CaHf2O5 (space group Cmcm), +0.75% biaxial strain in the (001) plane by LDA → volume 14.0 Å^3/atom
HfTi5N6 (space group C2/m), +1.6% uniaxial strain along [100] by MACE-MPA-0 (machine-learned potential) → strain energy per atom 3.007 meV atom⁻¹, uniaxial normal stress (compression negative) 5.954 GPa
Ca2MnGeO5 (space group Cm, monoclinic) by r²SCAN → magnetic moment 0.18 μB/atom
Zn3S2Se (space group P3m1, trigonal), (11-20)-plane biaxial strain: -2.4% by HSE06@PBE → calculated minimum direct energy gap 2.502 eV
ruthenium iridium tantalum oxide RuIr2TaO8 (space group Cmm2, orthorhombic) by LAK (remark: doubtful: it includes the strain energy of another functional's geometry) → formation enthalpy -1.69 eV atom⁻¹
lutetium aluminum gallium oxide LuAl2GaO6 (space group R3, rhombohedral) by LDA → CBM effective mass 0.37 m₀
MnCr2O4 (space group I41md), +3% biaxial strain in the (100) plane, other dimensions held by HSEsol → calculated minimum direct energy gap 3.851 eV, largest local spin magnetic moment μ_spin 4.497 μB [lab value: unstrained MnCr2O4 (Fd-3m): band gap = 2.5 eV (single crystal, 10 K, optical conductivity onset from reflectivity)]
Cu2ZnSnS4 (space group I-42m), -1.6% uniaxial strain along [001] by revPBE+D3(BJ) → volume 19.3 Å^3/atom [lab value: unstrained Cu2ZnSnS4 (I-4): volume = 20.02 Å³/atom (293 K, diffraction)]
SiGe (space group Ama2, orthorhombic), uniaxial strain ε = -2% along [010] by r²SCAN → calculated band gap 0.38 eV [lab value: Si0.5Ge0.5 (alloy, amorphous): optical gap = 1.43 eV (film, hydrogenated a-Si,Ge:H, about 50 at.% Ge, magnetron sputtered, Tauc plot)]
WVO4 (space group Cmmm), -1.2% uniaxial strain along [100] by GGA-PBE → calculated band gap 0.00 eV
LaMnPS (space group P4/nmm) by GGA-PBEsol → DOS within ~0.2 eV of EF 0.523 states/eV per atom, spin polarization around the Fermi energy -2.09 %, largest local spin magnetic moment μ_spin 1.611 μB
AlSb (space group F-43m) by GGA-PBE → formation enthalpy -0.19 eV atom⁻¹ [lab value: formation enthalpy = -50.4 kJ/mol (zincblende, 298.15 K)]
palladium hafnium oxide PdHfO3 (space group R-3, rhombohedral) by GGA-PBE → wavenumber of the lowest-lying optical phonon at the Brillouin zone centre (negative if imaginary) -117.5 cm-1
B2 ruthenium aluminide (space group Pm-3m, cubic) by MACE-MPA-0 (machine-learned potential) (remark: without LO-TO splitting) → maximum zone-center phonon frequency (no LO-TO splitting) 287 cm-1
TiHfCN (space group P4/mmm, tetragonal), uniaxial strain ε = +0.8% along [001] by r²SCAN → wavenumber of the lowest-lying optical phonon at the Brillouin zone centre (negative if imaginary) 217.8 cm-1
SiSn (space group Fm-3m, cubic), (001)-plane biaxial strain: +1.5% by r²SCAN → wavenumber of the lowest-lying optical phonon at the Brillouin zone centre (negative if imaginary) 155.4 cm-1
strontium titanium ruthenium oxide Sr2TiRuO6 (space group I4/m, tetragonal) by r²SCAN → volume 12.1 Å^3/atom
cinnabar-type mercury telluride by GGA-PBEsol → volume 29.9 Å^3/atom [lab value: HgTe (F-43m): volume = 33.70 Å³/atom (diffraction)]
strontium hafnium lead oxide Sr2HfPbO6 (space group Pmm2, orthorhombic) by r²SCAN → calculated minimum direct energy gap 1.776 eV
pyrite-type PtSb2 (space group Pa-3) by GGA-PBEsol → DOS within ~0.4 eV of EF 0.176 states/eV per atom, Voigt–Reuss–Hill shear modulus 61.69 GPa, Young's modulus (Voigt–Reuss–Hill average) 158.3 GPa, stiffness matrix element C11 235.6 GPa, stiffness matrix element C12 64.32 GPa, stiffness matrix element C44 49.41 GPa [lab value: C11 = 260 GPa (pyrite, single crystal, 298 K, ultrasonic pulse-echo), C12 = 68 GPa (pyrite, single crystal, 298 K, ultrasonic pulse-echo), C44 = 59 GPa (pyrite, single crystal, 298 K, ultrasonic pulse-echo)]
strontium lead tin oxide SrPbSn2O6 (space group P4/mmm, tetragonal) by LDA → CBM effective mass 0.21 m₀
YAl3B2N6 (space group P3m1, trigonal) by GGA-PBE → volumetric mass density 3.731 g/cc, average nearest-neighbor distance 1.769 Å, a-axis lattice constant 3.062 Å, c 15.10 Å, average Y-site bond length (4 nearest neighbors) 2.147 Å
scandium indium gallium oxide ScIn2GaO6 (space group R3, rhombohedral), (10-10)-plane biaxial strain: -3% by GGA-PBEsol → c 13.75 Å, volumetric mass density 6.451 g/cc, average nearest-neighbor distance 2.012 Å, shortest Ga–neighbor distance in the first coordination shell 1.924 Å, longest Ga–X distance (X = first-shell neighbor) 2.110 Å, strain component in the direction normal to (10-10) 2.995 %
Mn-Fe-Co compound Mn2FeCo (space group P4/mmm, tetragonal), uniaxial strain ε = +2% along [001] by revPBE → N(EF) 0.829 states/eV per atom, mean Fermi velocity ⟨vF⟩ 2.490 10⁵ m/s, spin polarization around the Fermi energy 80.55 %, largest local spin magnetic moment μ_spin 2.665 μB, strain energy per atom 2.091 meV atom⁻¹, uniaxial normal stress (compression negative) 2.643 GPa
barium calcium titanium oxide BaCaTi2O6 (space group P4/mmm, tetragonal), uniaxial strain ε = +1.6% along [110] by GGA-PBE → volume 12.5 Å^3/atom
antifluorite rubidium selenide, at a pressure of 4 GPa by LDA → calculated band gap 1.95 eV
zinc-blende gallium antimonide, -4.5% biaxial (111) strain at constant perpendicular cell length by GGA-PBE → average nearest-neighbor distance 2.602 Å, shortest Ga–neighbor distance in the first coordination shell 2.602 Å, longest Ga–X distance (X = first-shell neighbor) 2.639 Å
hexagonal close-packed tantalum by RPBE → volume 19.0 Å^3/atom [lab value: Ta (P-421m): volume = 18.41 Å³/atom (diffraction)]
Mg3ZnS2Se2 (space group P3m1, trigonal) by mBJ → CBM effective mass 0.32 m₀
magnesium zinc oxide Mg3ZnO4 (space group Pm-3m, cubic), uniaxial strain ε = +1.2% along [111] by HSE06@PBE → calculated minimum direct energy gap 5.061 eV
NiClBr, sheet by GGA-PBE (remark: doubtful) → electron affinity χ 4.95 eV
RbLaOSe (space group Pmm2, orthorhombic) by HSEsol → calculated band gap 1.94 eV